{"compound": "tetragonal Hf2Pd3Ag(110) surface", "space_group": "P4mm", "system": "7.3 Å thick layer", "method": "r2SCAN+SOC", "density of electronic states g(E) within roughly 0.2 eV on either side of the Fermi level [states/eV per atom]": 0.513}
{"compound": "Ca5ZnIn4", "space_group": "P4/mmm", "system": "(110) surface, 8.0 Å film", "method": "hybrid DFT (HSE06)", "calculated electronic band gap [eV]": 0.00}
{"compound": "tetragonal CrIr4", "space_group": "I4/m", "method": "HISS", "density of electronic states g(E) within roughly 0.2 eV on either side of the Fermi level [states/eV per atom]": 0.444}
{"compound": "cubic Ti3Sn", "space_group": "Pm-3m", "system": "Cu_Sn center, site fraction 1/8", "method": "DFT (LDA)", "density of electronic states g(E) within roughly 0.4 eV on either side of the Fermi level [states/eV per atom]": 1.473}
{"compound": "ULa2O6", "space_group": "P-3m1", "system": "(11-20) surface, 5.9 Å film", "method": "hybrid DFT (HSE06)", "EA [eV]": 2.66}
{"compound": "orthorhombic Ba6PdAg5(010) surface", "space_group": "Cmmm", "system": "16.7 Å thick layer", "method": "DFT (r2SCAN)", "work function Φ [eV]": 2.30}
{"compound": "tetragonal MnFeAl(100) surface", "space_group": "P4/nmm", "system": "4.2 Å thick layer", "method": "PBEsol+DMFT", "maximum dynamically screened moment of a d shell in the paramagnetic state [μ_B]": 3.463, "largest instantaneous d-electron local moment [μ_B]": 3.626}
{"compound": "ZrCuSi2", "space_group": "P4/nmm", "method": "rev-vdW-DF2", "remark": "doubtful: it includes the strain energy of another functional's geometry", "enthalpy of formation [eV per atom]": -0.50}
{"compound": "CaAuGa", "space_group": "C2/m", "method": "DFT (r2SCAN)", "average volume per atom [Å³ per atom]": 21.5, "experiment": "CaAuGa (Pnma): volume = 21.31 Å³/atom (diffraction)"}
{"compound": "hexagonal SrAuP", "space_group": "P-6m2", "system": "Ba_Sr center (site 1 of 2), site fraction 1/12", "method": "r2SCAN+SOC", "remark": "doubtful: it includes the strain energy of another functional's geometry", "substitutional energy [eV]": 0.12}
{"compound": "trigonal LiTl2GaF6(11-20) surface", "space_group": "P-3m1", "system": "5.9 Å thick layer", "method": "DFT (r2SCAN)", "calculated electronic band gap [eV]": 5.26}
{"compound": "trigonal Ca2Au2PSb(11-20) surface", "space_group": "P3m1", "system": "8.9 Å thick layer", "method": "hybrid DFT (HSE06)", "remark": "doubtful: it includes the strain energy of another functional's geometry", "surface energy σ [J/m^2]": 0.63}
{"compound": "monoclinic NbMoSe2Te2", "space_group": "Cm", "system": "sheet, thickness of 2 layers", "method": "LDA+SOC", "remark": "doubtful", "work function Φ [eV]": 5.21}
{"compound": "Zr2CuSi4", "space_group": "Cmcm", "system": "(001) surface, 7.3 Å film", "method": "hybrid DFT (HSE06)", "density of electronic states g(E) within roughly 0.2 eV on either side of the Fermi level [states/eV per atom]": 0.307}
{"compound": "trigonal NiAgCu2Al6", "space_group": "P3m1", "system": "Fe_Ni center, site fraction 1/4", "method": "DFT (PBEsol)", "substitutional energy [eV]": 0.04}
{"compound": "NaBe4As3", "space_group": "R-3m", "system": "neutral O interstitial, 32-atom cell, from the pure elements", "method": "rSCAN", "remark": "doubtful: it includes the strain energy of another functional's geometry", "energy of formation [eV]": -2.31}
{"compound": "HfWC", "space_group": "P31m", "method": "PET-OMAD-S (machine-learned potential)", "C44 [GPa]": 140.7, "ν_VRH": 0.271}
{"compound": "hexagonal KSrSb", "space_group": "P63/mmc", "system": "Cs_K center, site fraction 1/16", "method": "DFT (LDA)", "substitutional energy [eV]": 0.20}
{"compound": "Ti2In2N", "space_group": "R-3m", "system": "(11-20) surface, 6.2 Å film", "method": "DFT (r2SCAN)", "average nearest-neighbor distance [angstrom]": 2.336, "extent of the slab's atomic coordinates along the surface normal [angstrom]": 4.891, "minimum interatomic distance [angstrom]": 1.931}
{"compound": "In2Al5P4As3", "space_group": "R3m", "system": "neutral In vacancy (site 2 of 2), 42-atom cell", "method": "r2SCAN+rVV10", "remark": "doubtful", "total spin moment per cell [μ_B]": 0.993}
{"compound": "orthorhombic TiSiC2", "space_group": "Pmc21", "system": "Sc_Ti center, site fraction 1/8", "method": "hybrid DFT (HSE06)", "calculated widest DOS gap near the Fermi level EF [eV]": 0.384, "calculated energy separation between the highest filled and lowest empty states [eV]": 0.000}
{"compound": "tetragonal Nb3Au2", "space_group": "I4/mmm", "system": "Ru_Nb center (next to 2 Au and 12 Nb), site fraction 1/15", "method": "hybrid DFT (HSE06)", "substitutional energy [eV]": 0.05}
{"compound": "VO2", "space_group": "I4/m", "system": "(110) surface, 14.1 Å film", "method": "DFT (PBEsol)", "surface energy σ [J/m^2]": 0.35}
{"compound": "monoclinic In3PAs2", "space_group": "P21", "system": "Sn_In center (site 2 of 3), site fraction 1/12", "method": "r2SCAN+D3(BJ)-ATM+SOC", "remark": "doubtful: it includes the strain energy of another functional's geometry", "substitutional energy [eV]": 1.24}
{"compound": "orthorhombic MgHf2In3", "space_group": "Cmmm", "method": "PET-OMAD-S (machine-learned potential)", "lowest zone-center optical phonon frequency (negative if imaginary) [cm-1]": 88.58}
{"compound": "monoclinic Cd5HgS3Se3", "space_group": "Cm", "method": "evGW0@PBEsol", "calculated widest DOS gap near the Fermi level EF [eV]": 0.995, "calculated energy separation between the highest filled and lowest empty states [eV]": 0.995}
{"compound": "monoclinic Pt3Pd2Ga(010) surface", "space_group": "C2/m", "system": "12.5 Å thick layer", "method": "HISS", "calculated electronic band gap [eV]": 0.00}
{"compound": "zinc-blende InN", "system": "Cl_N center, site fraction 1/16", "method": "optB88-vdW", "max. atomic spin moment ms [μ_B]": 0.000}
{"compound": "trigonal TiHfTaSe6", "space_group": "P3m1", "system": "V_Se[0] center (site 4 of 6), 36-atom supercell", "method": "DFT (r2SCAN)", "density of electronic states g(E) within roughly 0.4 eV on either side of the Fermi level [states/eV per atom]": 0.282}
{"compound": "Sr4GaBi", "space_group": "C2/c", "method": "DFT (r2SCAN)", "minimum interatomic distance [angstrom]": 3.289}
{"compound": "tetragonal Pt3CuAl2", "space_group": "P4/mmm", "method": "MACE-MPA-0 (machine-learned potential)", "lowest zone-center optical phonon frequency (negative if imaginary) [cm-1]": 40.62}
{"compound": "orthorhombic LaMnO3", "space_group": "Pnma", "system": "Cd_Mn center, site fraction 1/8", "method": "r2SCAN+rVV10", "total spin moment per cell [μ_B]": 27, "max. atomic spin moment ms [μ_B]": 3.802}